{"formula": "Cd2AsBr", "sg": "R3m", "xc": "SevenNet-l3i5+D3(BJ) (machine-learned potential)", "remark": "without LO-TO splitting", "highest zone-center phonon frequency [cm-1]": 207}
{"formula": "TiV2NbO8", "sg": "C2/m", "xc": "BLYP", "net magnetic moment [μB/atom]": 0.25}
{"formula": "BN", "sg": "P-6m2", "case": "-1% biaxial strain in the (0001) plane", "xc": "GFN1-xTB (tight binding)", "energy relative to the unstrained cell [meV/atom]": 6.399, "mean in-plane stress, positive in tension [GPa]": -11.33}
{"formula": "HfTi5C3N3", "sg": "Cm", "case": "biaxial ε∥ = +2.4%, (100) plane", "xc": "DFT-PBEsol", "density of states within about 0.4 eV of the Fermi level [states/eV per atom]": 0.312, "energy relative to the unstrained cell [meV/atom]": 21.69, "mean in-plane stress, positive in tension [GPa]": 13.67}
{"formula": "LuIn2Ga", "sg": "P4/mmm", "xc": "RPBE", "formation energy [eV/atom]": -0.32}
{"formula": "BiSbSeTe2", "case": "2D form", "xc": "DFT (LDA)", "electron affinity [eV]": 4.60}
{"formula": "TiMoN2", "sg": "P3m1", "xc": "DFT-PBE", "density of states within about 0.2 eV of the Fermi level [states/eV per atom]": 0.423, "mean Fermi velocity [10⁵ m/s]": 2.461}
{"formula": "ordered Ga1.5Al0.5O3", "sg": "Cm", "case": "+1.6% axial strain along [010] at fixed cross-section", "xc": "PBEsol+D3", "calculated smallest direct gap [eV]": 2.198, "lab value": "Ga1.5Al0.5O3 (alloy, monoclinic beta, C2/m): band gap 5.15 eV (film, XPS energy loss onset)"}
{"formula": "Ba2YGaTe5", "sg": "Cmc21", "case": "-3.6% uniaxial strain along [001]", "xc": "DFT (LDA)", "energy relative to the unstrained cell [meV/atom]": 3.871, "uniaxial stress, positive in tension [GPa]": -1.085}
{"formula": "2H-CuAlO2", "sg": "P63/mmc", "case": "-4.5% uniaxial strain along [0001]", "xc": "optB88-vdW", "volume [Å³/atom]": 10.0, "lab value": "unstrained CuAlO2 (P63/mmc): volume 9.99 Å³/atom (diffraction)"}
{"formula": "SrAl2Se4", "sg": "Cccm", "xc": "DFT (r2SCAN)", "density [g/cm³]": 4.003, "mean distance to the nearest neighbour [Å]": 2.514, "lattice constant a [Å]": 6.216, "lattice constant b [Å]": 11.04, "lattice constant c [Å]": 11.07, "mean distance from the Al site to its 4 nearest neighbours [Å]": 2.400, "lab value": "a = 6.27 Å (crystal structure determination, on the paper's own axes)"}
{"formula": "Pb2SnTiO6", "sg": "P4mm", "xc": "SevenNet-l3i5 (machine-learned potential)", "volume [Å³/atom]": 13.8}
{"formula": "Ti4NbN5", "sg": "C2/m", "xc": "DFT-PBE", "formation energy [eV/atom]": -1.59}
{"formula": "marcasite-type OsSb2", "case": "+2% uniaxial deformation along [100]", "xc": "DFT (r2SCAN)", "mean electron effective mass [m_e]": 0.61}
{"formula": "Mg4VN4", "sg": "P-43m", "case": "-1.2% biaxial strain in the (001) plane", "xc": "DFT-PBE", "net magnetic moment [μB/atom]": 0.11}
{"formula": "Li2NbBiO6", "sg": "R3", "case": "+2% axial strain along [0001] at fixed cross-section", "xc": "DFT (LDA)", "hole mass (harmonic mean over directions) [m_e]": 1.892, "energy relative to the unstrained cell [meV/atom]": 1.196, "uniaxial stress, positive in tension [GPa]": 2.198}
{"formula": "CrTaO4", "sg": "I41md", "case": "ferromagnetic", "xc": "DFT-PBEsol", "volume [Å³/atom]": 10.8}
{"formula": "ordered Sr0.5Ca0.5RuO3", "sg": "I-42m", "case": "-3% uniaxial deformation along [100]", "xc": "DFT-PBE", "lattice constant c [Å]": 8.055, "density [g/cm³]": 5.918, "mean distance to the nearest neighbour [Å]": 2.090, "shortest distance from Sr to its first shell of neighbours [Å]": 2.560, "longest distance from Sr to its first shell of neighbours [Å]": 2.783, "mean transverse strain [%]": 0.983}
{"formula": "GaAl2PAs2", "sg": "Cm", "case": "biaxial ε∥ = -0.75%, (001) plane", "xc": "hybrid DFT (HSE06)", "calculated smallest direct gap [eV]": 2.262}
{"formula": "LiCuBi2S6", "sg": "R3", "case": "biaxial ε∥ = +1.2%, (0001) plane", "xc": "MACE-MPA-0 (machine-learned potential)", "energy relative to the unstrained cell [meV/atom]": 1.385, "mean in-plane stress, positive in tension [GPa]": 0.834}
{"formula": "TaNbO5", "sg": "Pmm2", "xc": "PBE0@PBE", "calculated smallest direct gap [eV]": 5.220}
{"formula": "Ba3ZrTi2O9", "sg": "Pmm2", "case": "-1% uniaxial strain along [001]", "xc": "DFT (r2SCAN)", "remark": "doubtful", "hole mass (harmonic mean over directions) [m_e]": 1.331}
{"formula": "Sc5InN6", "sg": "P-3m1", "xc": "DFT-PBE", "mean electron effective mass [m_e]": 0.35}
{"formula": "Chevrel-phase LiMo6Se8", "sg": "R-3", "xc": "PET-OMAD-S (machine-learned potential)", "formation energy [eV/atom]": -0.63}